Simulation summary

GaMg2N4P in Pmn2_1, -0.8% biaxial strain in the (001) plane by r2SCAN meta-GGA → volume 10.9 Å³ per atom
HfS in I41md, -3% biaxial strain in the (001) plane by HISS → volume 16.3 Å³ per atom
InGaN2 in P3m1, at 3 GPa by B1WC → volume 13.0 Å³ per atom
As4Mg in P2_1/c by TPSS → volume 23.7 Å³ per atom [experimental value: As4Mg (P41212): volume 22.91 Å³/atom (diffraction)]
Y3CuZn3Si2 in P-62m by PET-OMat-S (machine-learned potential) → volume 18.9 Å³ per atom
FeMnNi4 in Pmmm by r2SCAN meta-GGA → volume 11.3 Å³ per atom
AlAs2Ga in R-3m by HSE06 hybrid DFT → volume 18.6 Å³ per atom
MgYPdRh in F-43m by MS2 → volume 17.9 Å³ per atom
Ba2Mg3Ga in R-3m by DFT-LDA → volume 28.3 Å³ per atom
AsNbP3Ta in Cm by HSE06 hybrid DFT → volume 16.3 Å³ per atom
antiperovskite AsMg3N in Pm-3m by r²SCAN+SOC → volume 14.9 Å³ per atom
C4MoTaV2 in R3m by PET-OMat-S (machine-learned potential) → volume 10.0 Å³ per atom
BaSr3Mg2AsP3 in Cm by r2SCAN meta-GGA → volume 28.4 Å³ per atom
AgAsSe in Pnma by DFT (PBEsol) → volume 24.8 Å³ per atom
GaInS2 in Ima2 by DFT-LDA → volume 22.4 Å³ per atom
Li2O in Fm-3m, +0.8% biaxial strain in the (110) plane by DFT (PBEsol) → volume 8.1 Å³ per atom [experimental value: unstrained Li2O (Fm-3m): volume 8.23 Å³/atom (diffraction)]
Br6LiRu in R-3 by r2SCAN meta-GGA (remark: not the ground state) → volume 26.8 Å³ per atom
AlNi6Zr in P4/mmm, at 8 GPa by r2SCAN meta-GGA → volume 11.4 Å³ per atom
F2K in R-3m by WC → volume 20.7 Å³ per atom
CNRb in Pmmn by HSE06 hybrid DFT → volume 26.9 Å³ per atom
Br6GaLuRb2 in R-3 by PET-OMAD-S (machine-learned potential) → volume 34.2 Å³ per atom
stannous sulfide (SnS) in P3m1 by rev-vdW-DF2 (remark: doubtful: it relaxed to a cell whose proportions differ from the given one's by over 8%) → volume 27.4 Å³ per atom [experimental value: SnS (Pnma): volume 24.31 Å³/atom (diffraction)]
15R-carborundum, -1.6% uniaxial strain along [11-20] by HSE06 hybrid DFT → volume 10.2 Å³ per atom [experimental value: unstrained SiC (P3m1): volume 10.35 Å³/atom (diffraction)]
CoGe2N2S2 in C2/m, at 2 GPa by r²SCAN+rVV10 → volume 12.8 Å³ per atom
Cd3Hg3S4Se2 in P3m1 by MACE-MPA-0 (machine-learned potential) → volume 28.0 Å³ per atom
germanium(IV) oxide (GeO2) in Ama2 by HSE06 hybrid DFT → volume 16.8 Å³ per atom [experimental value: GeO2 (P42/mnm): volume 9.20 Å³/atom (diffraction)]
GeI4Si3Te4 in P1 by r²SCAN+D3(BJ) → volume 35.9 Å³ per atom
SrAgGe3 in I4mm by r²SCAN+rVV10 → volume 21.6 Å³ per atom
GaCl in Cmcm, +1.6% uniaxial strain along [001] by PET-OMat-S+D3(BJ) (machine-learned potential) (remark: doubtful: it relaxed to a cell whose proportions differ from the given one's by over 8%) → volume 26.1 Å³ per atom
CaLi2S4Si in I-42m by optB86b-vdW → volume 19.1 Å³ per atom
In3NAs2 in P3m1, -3% uniaxial strain along [0001] by DFT (PBEsol) → volume 23.3 Å³ per atom
CdI2-type vanadium(II) iodide in P-3m1, -3% uniaxial strain along [1-100] by HSE06+D3 → volume 32.9 Å³ per atom